hexagonal moly disilicide(0001) surface, 11.0 Å film; DFT-LDA; work function φ 4.66 eV [measured: MoSi2 (I4/mmm): work function = 4.5 eV]
Cd₂MgSe₃(101̄0) surface (P6₃mc, #186), 11.3 Å film; PET-OMat-S+D3(BJ) (machine-learned potential); surface energy per unit area 0.46 J m⁻²
TaWN2 (P3m1), (11-20) surface, 7.6 Å film; GGA-PBEsol; average nearest-neighbor distance ⟨dNN⟩ 1.979 angstrom; film thickness measured between the outermost atomic centers 6.632 angstrom; shortest interatomic distance 1.911 angstrom
In₂Ba₃O₆(101) surface (I4/mmm, #139), 8.2 Å film; SevenNet-l3i5 (machine-learned potential); surface energy per unit area 0.59 J m⁻²
Cu₄AgCo₂(100) surface (C2/m, #12), 10.5 Å film; vdW-DF-C09; magnetic moment per atom 0.49 Bohr magnetons per atom
orthorhombic NiGe (Pnma); LDA (VWN); electronic DOS in a window of about ±0.4 eV centered on the Fermi energy 0.340 states/eV per atom
WHfC, thin film exposing the (112̄0) face, about 8 Å thick, with V for the outermost Hf; GGA-PBE; electronic DOS in a window of about ±0.2 eV centered on the Fermi energy 0.744 states/eV per atom; spin polarization near the Fermi level -3.94 %; highest spin magnetic moment among all atomic sites 0.764 Bohr magnetons
MoWS₃Te (P3m1, #156), neutral antisite Mo on the Te sublattice (Mo_Te), 24-atom cell, from the pure elements; rev-vdW-DF2; E_form 3.36 eV
PdCo₂ (P3̄m1, #164), substitutional Ga impurity at the Co site (Ga_Co), 1 in 18; DFT-LDA; substitution energy -1.05 eV
NbAlPb₂O₆ (P4/mmm, #123); GGA-PBEsol; calculated widest band gap in the vicinity of the Fermi level 0.907 eV; calculated ε(lowest unoccupied) − ε(highest occupied) 0.907 eV
B-diniobium pentoxide (C2/c, #15); GGA-PBEsol; ΔHf -2.71 eV/atom [measured: Nb2O5 (phase not stated): formation enthalpy = -1896.5 kJ/mol, or -2.808 eV/atom]
Ti₃CN₂(001) surface (I4/mmm, #139), 19.1 Å film; GGA-PBEsol; surface energy per unit area 1.33 J m⁻²
Ge₂Si₃(100) surface (C2/m, #12), 11.4 Å film, hydrogen-capped; HSE06@PBE; VBM depth below vacuum 5.03 eV
InSc₂N₃(101̄0) surface (P3̄m1, #164), 14.0 Å film; HSE06 hybrid DFT; calculated min. direct gap 0.915 eV
Al₄GeO₈ (C2/m, #12); r2SCAN meta-GGA; calculated min. direct gap 4.458 eV
Ga₅InP₃As₃ (Pm, #6), substitutional Ge impurity at the P site (Ge_P) (site 2 of 3), 1 in 6; GGA-PBEsol; a 5.627 angstrom; cell length b 3.973 angstrom; c-axis length 12.02 angstrom; avg. dopant–NN distance (4 neighbors) 2.420 angstrom; per-atom volume change ΔV/V0 1.099 %
SnCuO2 (P4mm), sheet, 4 layers; PBEsol+D3(BJ); electronic DOS in a window of about ±0.2 eV centered on the Fermi energy 0.389 states/eV per atom
Cd₂SSe(100) surface (Pmn2₁, #31), 8.3 Å film; PET-MAD-S 1.6 (machine-learned potential); surface energy per unit area 0.35 J m⁻²
diantimony trisulfide (R3̄m, #166), two-dimensional structure, 3 layers; PBE+D3(BJ); calculated min. direct gap 0.376 eV [measured: bulk Sb2S3 (Pnma): smallest direct gap = 1.72 eV (single crystal, optical absorption)]
barium dioxide (Pnma, #62), neutral missing O atom (V_O) (site 1 of 2), 24-atom cell, O-rich; PBE+D3(BJ) (remark: doubtful: it includes the strain energy of another functional's geometry); E_form 0.70 eV
2H-stannic sulfide (P3̄m1, #164), substitutional Sb impurity at the Sn site (Sb_Sn), under -1.2% of biaxial strain in the (0001) plane, 1 in 9; PBE+D3(BJ); substitution energy 1.07 eV
α-germanium(II) selenide, two-dimensional structure, 2 layers; rev-vdW-DF2; VBM depth below vacuum 4.73 eV [measured: GeSe (orthorhombic (GeS-type, Pnma)): ionisation energy = 5.47 eV (photoemission)]
Ge₈S₂Se₃Te₃ (Pm, #6), neutral missing Se atom (V_Se) (site 2 of 3), 32-atom cell; HSE06@PBE; calculated widest band gap in the vicinity of the Fermi level 0.700 eV; calculated ε(lowest unoccupied) − ε(highest occupied) 0.700 eV
TaNb3C3 (R3m), V substituting for Ta, 1 in 4; AM05; electronic DOS in a window of about ±0.4 eV centered on the Fermi energy 0.411 states/eV per atom